Calculated properties

* SbNbTe4 (P-6m2), at a pressure of 4 GPa: LDA DOS within ~0.2 eV of EF 0.791 states/eV per atom
* FeNiB2 (Amm2), +2.4% uniaxial strain along [010], other dimensions held: PBE DOS within ~0.2 eV of EF 0.367 states/eV per atom, average electron speed at the Fermi level 3.577 10⁵ m/s, near-EF spin polarization 16.27 %, largest atomic spin magnetic moment 1.192 Bohr magnetons
* KLiBrI (R3m), at 1.5 GPa: PBE unit-cell edge length a 4.311 angstrom, c 22.22 angstrom, ρ_calc 3.522 g/cm³, nearest-neighbor distance averaged over all atoms 2.984 angstrom, average of the 6 shortest interatomic distances from the Li site 2.922 angstrom
* W3MoSe7Te (Cm): GFN1-xTB (tight binding) V/N 19.0 Å³/atom
* WMoSeS2Te, freestanding sheet, uniaxial strain of -0.8% parallel to the shortest primitive vector: PBEsol calculated energy band gap 1.47 eV
* Sb2SeTe2, sheet: BLYP electron affinity (EA) 3.95 eV
* CuGaOS (P3m1): PBEsol V/N 14.9 Å³/atom
* 1T-tantalum diselenide (P-3m1), (0001) plane strained biaxially by +2%, remaining dimensions unchanged: optB88-vdW wavenumber of the lowest-lying optical phonon at the Brillouin zone centre (negative if imaginary) 120.9 cm⁻¹
* Sr2ZrTiO6 (P4/mmm): rigid-ion Morse (force field) V/N 13.3 Å³/atom
* Ca2ScPO6 (I4/m): PBEsol (remark: doubtful) conduction-band effective mass 0.94 m₀
* V2CN (P4/mmm), (110) plane strained biaxially by -2.4%, remaining dimensions unchanged: LDA DOS within ~0.2 eV of EF 0.571 states/eV per atom, average electron speed at the Fermi level 5.099 10⁵ m/s, energy relative to the unstrained structure 28.73 meV per atom, ⟨σ∥⟩ (tension positive) -24.94 GPa
* Li4NbO4 (I4/m), +1% biaxial strain in the (001) plane: PET-OMAD-S (machine-learned potential) V/N 10.7 Å³/atom
* AuGaSe2 (P3m1): SCAN (remark: doubtful) average electron speed at the Fermi level 3.121 10⁵ m/s
* MoN (P63/mmc), +2.4% uniaxial strain along [0001]: LAK calculated energy band gap 0.00 eV [experiment: unstrained MoN (phase not stated): band gap = 0 eV (a metal, no gap)]
* dimolybdenum carbide (P-31m): MACE-MPA-0 (machine-learned potential) formation energy per atom -0.15 eV per atom [experiment: Mo2C (β, hexagonal, P63/mmc): formation enthalpy = -46 kJ/mol, or -0.159 eV/atom (298 K)]
* Sr6SnGeO2 (Imm2): PBEsol V/N 25.8 Å³/atom
* orthorhombic tridymite (silica) (C222_1), uniaxial [010] strain of -1.5%: PBE V/N 15.6 Å³/atom [experiment: unstrained SiO2 (C2221): volume = 15.08 Å³/atom (diffraction)]
* gallium(II) sulfide, freestanding sheet: LDA calculated Eg (direct) 3.064 eV
* hexagonal cadmium telluride, initialized in the wurtzite phase: r2SCAN+D3(BJ) V/N 34.4 Å³/atom [experiment: CdTe (F-43m): volume = 34.01 Å³/atom (diffraction)]
* WMo5N6 (P-3m1), +2.25% shear deformation between [0001] and [11-20]: PBE nearest-neighbor distance averaged over all atoms 2.156 angstrom, smallest first-neighbour distance of tungsten 2.159 angstrom, distance from tungsten to the furthest atom in its first coordination sphere 2.199 angstrom
* Pb3SnTi2O9 (Cm), uniaxial [010] strain of -0.5%: LDA (remark: doubtful: the cell may not be fully relaxed) V/N 12.4 Å³/atom
* tetragonal WO3 (P4/ncc), +1.2% biaxial strain in the (001) plane: WC conduction-band effective mass 0.24 m₀ [experiment: unstrained WO3 (P21/c): electron mass = 0.9 m_e (298 K, approximate value)]
* zinc-blende SiGe (F-43m): MS2 calculated energy band gap 0.95 eV [experiment: Si0.5Ge0.5 (alloy, amorphous): optical gap = 1.43 eV (film, hydrogenated a-Si,Ge:H, about 50 at.% Ge, magnetron sputtered, Tauc plot)]
* B2NP (Cm), +1.5% (001) biaxial strain: PBEsol V/N 8.8 Å³/atom
* Fe2Se3O9 (P6_3/m), uniaxial [0001] strain of +1.5%: PBEsol (remark: not the ground state) magnetization M 0.71 μB/atom
* HfTaMoC3 (P3m1): PBEsol+SOC DOS within ~0.4 eV of EF 0.391 states/eV per atom
* Sr2CrFeO5 (Fmm2): r2SCAN magnetization M 0.00 μB/atom
* Ta3NbO10 (Pm), at 5 GPa: PBEsol distance from oxygen to the furthest atom in its first coordination sphere 2.192 angstrom, relative change in volume ΔV/V0 -2.295 %
* Zr2GeSiO8 (I-4): MACE-MPA-0+D3(BJ) (machine-learned potential) V/N 10.4 Å³/atom
* InGaO3 (C2/m): HSE06@PBE calculated energy band gap 3.10 eV [experiment: band gap = 3.3 eV (β-Ga2O3 type, approximate)]
* KLaSnTiO6 (F-43m): LAK V/N 12.9 Å³/atom
* Ti2VMoN2 (Imm2), uniaxial [010] strain of +2%: TPSS DOS within ~0.2 eV of EF 0.693 states/eV per atom